Calculated properties

When CdZnSeTe (Pm) is calculated with HSE06@PBE, the computed energy gap is 1.3 eV.
When Cs2NbF6 (P-3m1) is calculated with PBEsol, the density is 4.626 g/cc, the unit cell dimension a is 6.284 Å and the cell length c is 4.961 Å. Measurements on it find a = 6.366, c = 5.001 Å (293 K, diffraction).
We ran PBE on ScNaF4 (R-3m) (uniaxial strain ε = +0.8% along [0001]) and found that its mean transverse strain ε_trans is -0.149 %.
We ran WC on Cu3PS4 (Pm) and found that its mean density of states in a window of roughly ±0.4 eV centred on E_F is 0.425 states/eV per atom.